Compound & Symmetry & Case & Method & Remark & Result & measured \\
\hline
ordered RuSi0.75Ge0.25 & R3, #146 & - & r²SCANh & - & calculated band-gap energy 0.62 eV & - \\
KIn2GaI4 & P2/m, #10 & - & GAM & - & V/N 46.6 A^3/atom & - \\
Rb3SbTe4 & I-43m, #217 & - & BEEF-vdW & - & hole effective mass (harmonic mean over directions) 1.238 m_e; stiffness matrix element C11 18.80 GPa; stiffness matrix element C12 4.29 GPa; stiffness matrix element C44 0.28 GPa & - \\
Cu2SnTe3 & Cmc21, #36 & ε_biax = -2% in the (001) plane & r²SCAN & - & maximum first-shell Te–neighbour separation r_max 2.880 Å; lattice strain perpendicular to the (001) planes 1.218 % & - \\
CaFeAs2O6 & R3, #146 & - & HSE06 & - & largest local magnetic moment (spin contribution) 4.196 μB; median of the optical transition energies 6.306 eV & - \\
Pb2Hg2S3Te & Pmmm, #47 & - & PBEsol & - & D(E) averaged from about 0.2 eV below to about 0.2 eV above E_F 0.291 states/eV per atom & - \\
Ti2NbVO8 & P2/m & +1% biaxial strain in the (001) plane & r²SCAN & - & V/N 10.9 A^3/atom & - \\
ilmenite-type nickel titanium oxide & - & +2% axial strain in the [0001] direction & rigid-ion Morse (force field) & - & E(ε) − E(0) 3.243 meV atom⁻¹; applied uniaxial stress (σ > 0 for tension) 4.978 GPa & - \\
orthorhombic BaCu2Se2 & - & - & r²SCAN & - & hole effective mass (harmonic mean over directions) 0.442 m_e & - \\
Heusler MnPd2Sb & - & - & LDA & doubtful: it includes the strain energy of another functional's geometry & formation energy per atom -0.16 eV/atom & - \\
CaMg2S3 & C2/m, #12 & - & r²SCAN & - & hole effective mass (harmonic mean over directions) 0.554 m_e; ΔE relative to the Immm configuration -9.561 meV atom⁻¹ & - \\
MoMn2Al5 & I4/mmm, #139 & -4.5% axial strain in the [100] direction & r²SCAN & - & lattice parameter c 15.59 Å; mass density 5.046 g/cm3; ⟨d_NN⟩ 2.600 Å; distance from aluminum to the closest atom in its first coordination shell 2.567 Å; maximum first-shell Al–neighbour separation r_max 2.874 Å; ⟨ε_⊥⟩ 1.881 % & - \\
Co3Zn2Ga & P-3m1, #164 & - & r²SCAN & - & mass density 9.129 g/cm3; ⟨d_NN⟩ 2.447 Å; unit-cell parameter a 4.014 Å; lattice parameter c 4.919 Å; ⟨d⟩ from the Ga site to its 8 NNs 2.451 Å & - \\
3C-elemental silver & - & under biaxial strain of +1.5% in the (111) plane, other dimensions fixed & r²SCAN & - & D(E) averaged from about 0.2 eV below to about 0.2 eV above E_F 0.263 states/eV per atom; average v_F 14.59 10⁵ m/s; E(ε) − E(0) 5.095 meV atom⁻¹; mean in-plane normal stress in the tension-positive convention 3.146 GPa & - \\
B6P5Sb & Cm & - & CAM-B3LYP & - & calculated band-gap energy 4.16 eV & - \\
Cu3TlS6 & Cmmm, #65 & - & MS-B86bl & doubtful: it relaxed to a cell whose proportions differ from the given one's by over 8% & D(E) averaged from about 0.2 eV below to about 0.2 eV above E_F 0.682 states/eV per atom & - \\
Mo4IrRhCu2 & P4/mmm, #123 & ε_biax = -1.5% in the (001) plane & PBEsol & - & V/N 13.7 A^3/atom & - \\
Ba2PbTiO6 & Fm-3m, #225 & ε_biax = +2% in the (001) plane & PBEsol & doubtful & m_e* 0.36 m_e & - \\
Co3Pd8 & C2/m, #12 & - & EAM (force field) & - & bulk modulus B_0 200 GPa & - \\
Zr6PtSn & Pm-3, #200 & - & AM05 & - & V/N 20.4 A^3/atom & - \\
NbIr2Co & Ama2, #40 & - & RPA@r²SCAN & - & formation energy per atom -0.49 eV/atom & - \\
PbO2 (lead(IV) oxide) & Fm-3m, #225 & at 1.5 GPa & LDA & - & V/N 12.0 A^3/atom & PbO2 (P42/mnm) at ambient pressure: volume 13.88 Å³/atom (diffraction) \\
MgKCl3 & R-3 & - & PET-OMAD-S (machine-learned potential) & - & formation energy per atom -1.94 eV/atom & - \\
C6H22Br4N2Sn & P-1, #2 & at 2 GPa & r²SCAN & - & m_e* 1.05 m_e & - \\